DFT results

[PBEsol] orthorhombic ordered Na0.5Li2.5H2At (No. 21): orientationally averaged electronic relative permittivity ε_r,∞ = 4.969, orientationally averaged refractive index in the long-wavelength limit = 2.229
[PBEsol] cubic Pb2AlNbO6 (No. 225): orientationally averaged electronic relative permittivity ε_r,∞ = 6.861, orientationally averaged refractive index in the long-wavelength limit = 2.619, optical birefringence (extraordinary minus ordinary) = 0.000
[HLE16] rhombohedral SrB2PtO6 (No. 148), P = 4 GPa: orientationally averaged electronic relative permittivity ε_r,∞ = 4.381, orientationally averaged refractive index in the long-wavelength limit = 2.093, optical birefringence (extraordinary minus ordinary) = -0.526
[r2SCAN] RaSnCl5F (Cm): orientationally averaged electronic relative permittivity ε_r,∞ = 2.982, orientationally averaged refractive index in the long-wavelength limit = 1.727
[PBEsol] monoclinic ordered CaSn0.5Ge0.5Te2 (No. 10) (remark: doubtful): orientationally averaged electronic relative permittivity ε_r,∞ = 13.22, orientationally averaged refractive index in the long-wavelength limit = 3.636
[r2SCAN+D3(BJ)] tetragonal AuBS2 (No. 122): orientationally averaged electronic relative permittivity ε_r,∞ = 9.296, orientationally averaged refractive index in the long-wavelength limit = 3.049
[r2SCAN+D3(BJ)] triclinic HgGaAlTeS2Se (No. 1): orientationally averaged electronic relative permittivity ε_r,∞ = 6.881, orientationally averaged refractive index in the long-wavelength limit = 2.623
[PBEsol] trigonal Al6As5Sb (No. 156) (remark: doubtful): orientationally averaged electronic relative permittivity ε_r,∞ = 10.12, Tr(κ_L)/3 at 300 K = 33.00 W/m-K, κ_L (⊥ c, 300 K) = 38.90 W/m-K, κ_L,c(300 K) = 21.20 W/m-K, average lattice thermal conductivity of the isotopically pure crystal at 300 K = 33.21 W/m-K, orientationally averaged refractive index in the long-wavelength limit = 3.181
[PBEsol] monoclinic ordered Sc0.375In0.375Al0.125Ga0.125N (No. 10): orientationally averaged electronic relative permittivity ε_r,∞ = 9.126, orientationally averaged refractive index in the long-wavelength limit = 3.021
[r2SCAN] HfSnO4 (Pnc2): orientationally averaged electronic relative permittivity ε_r,∞ = 4.261, orientationally averaged refractive index in the long-wavelength limit = 2.064
[PBEsol] orthorhombic Ba2SnOS3 (No. 71) (remark: doubtful): orientationally averaged electronic relative permittivity ε_r,∞ = 6.625, orientationally averaged refractive index in the long-wavelength limit = 2.574
[PBEsol] monoclinic Cs2HgPo2 (No. 12), +1.5% strain applied along the [001] axis: orientationally averaged electronic relative permittivity ε_r,∞ = 6.028
[r2SCAN] rhombohedral Ga6ScAlO12 (No. 148): orientationally averaged electronic relative permittivity ε_r,∞ = 3.965, orientationally averaged refractive index in the long-wavelength limit = 1.991, optical birefringence (extraordinary minus ordinary) = -0.054
[r2SCAN] orthorhombic ordered Mg0.5Zn0.5Se0.5S0.5 (No. 33): orientationally averaged electronic relative permittivity ε_r,∞ = 4.817, orientationally averaged refractive index in the long-wavelength limit = 2.195
[PBEsol] triclinic CsYIn2I2Br4 (No. 1): orientationally averaged electronic relative permittivity ε_r,∞ = 4.792, orientationally averaged refractive index in the long-wavelength limit = 2.189
[SG4] orthorhombic YTeF (No. 63): orientationally averaged electronic relative permittivity ε_r,∞ = 6.734, orientationally averaged refractive index in the long-wavelength limit = 2.595
[PBEsol] orthorhombic CdLuNO (No. 51), in the MgLuNO lattice (remark: doubtful): orientationally averaged electronic relative permittivity ε_r,∞ = 6.192, orientationally averaged refractive index in the long-wavelength limit = 2.488
[PBEsol] rhombohedral barium hafnium sulfide (No. 167) (remark: doubtful): orientationally averaged electronic relative permittivity ε_r,∞ = 9.483, orientationally averaged refractive index in the long-wavelength limit = 3.079
[PBEsol] tetragonal BaScF5 (No. 123), in the BaYF5 lattice: orientationally averaged electronic relative permittivity ε_r,∞ = 2.929, orientationally averaged refractive index in the long-wavelength limit = 1.711, optical birefringence (extraordinary minus ordinary) = -0.058
[LDA] cubic Rb2AgRhF6 (No. 225) (remark: doubtful): orientationally averaged electronic relative permittivity ε_r,∞ = 3.589, orientationally averaged refractive index in the long-wavelength limit = 1.895
[r2SCAN+D3(BJ)] monoclinic NaSr2LaSe4 (No. 10): orientationally averaged electronic relative permittivity ε_r,∞ = 5.104, orientationally averaged refractive index in the long-wavelength limit = 2.259
[AM05] GaGe3C3N (Pm): orientationally averaged electronic relative permittivity ε_r,∞ = 7.344, orientationally averaged refractive index in the long-wavelength limit = 2.710
[PBEsol] HgGaAlTe2SSe (P1) (remark: doubtful): orientationally averaged electronic relative permittivity ε_r,∞ = 9.371, orientationally averaged refractive index in the long-wavelength limit = 3.061
[PBEsol] orthorhombic ordered Hg0.25Mg0.75Te0.5Se0.5 (No. 38) (remark: doubtful): orientationally averaged electronic relative permittivity ε_r,∞ = 7.388, orientationally averaged refractive index in the long-wavelength limit = 2.718
[r2SCAN+D3(BJ)] hexagonal LuSeF (No. 187): orientationally averaged electronic relative permittivity ε_r,∞ = 6.051, orientationally averaged refractive index in the long-wavelength limit = 2.460, optical birefringence (extraordinary minus ordinary) = 0.043
[LDA] RbKAu2C4 (P-4m2): orientationally averaged electronic relative permittivity ε_r,∞ = 4.670, orientationally averaged refractive index in the long-wavelength limit = 2.161, optical birefringence (extraordinary minus ordinary) = -0.337
[PBEsol] Pt2IBr3 (P1), -3% biaxial strain in the (001) plane, other dimensions held (remark: doubtful): orientationally averaged electronic relative permittivity ε_r,∞ = 10.32, orientationally averaged refractive index in the long-wavelength limit = 3.212
[PBEsol] trigonal BaCaOsO6 (No. 143) (remark: doubtful: two programs disagree under PBEsol): orientationally averaged electronic relative permittivity ε_r,∞ = 7.224, orientationally averaged refractive index in the long-wavelength limit = 2.688
[PBEsol] cubic tin(IV) sulfide (No. 227) (remark: doubtful): orientationally averaged electronic relative permittivity ε_r,∞ = 7.315, orientationally averaged refractive index in the long-wavelength limit = 2.705 [experiment: SnS2 (P-3m1): electronic permittivity = 5.7 (along c), refractive index = 2.85 (in the basal plane)]
[r2SCAN+D3(BJ)] Sc3In2GaN6 (P3m1): orientationally averaged electronic relative permittivity ε_r,∞ = 6.256, orientationally averaged refractive index in the long-wavelength limit = 2.501
[PBEsol] orthorhombic BeZn3S2Te2 (No. 38) (remark: doubtful): orientationally averaged electronic relative permittivity ε_r,∞ = 7.461, orientationally averaged refractive index in the long-wavelength limit = 2.731
[PBEsol] Ba3TaNbO8 (R3m): orientationally averaged electronic relative permittivity ε_r,∞ = 3.833, orientationally averaged refractive index in the long-wavelength limit = 1.958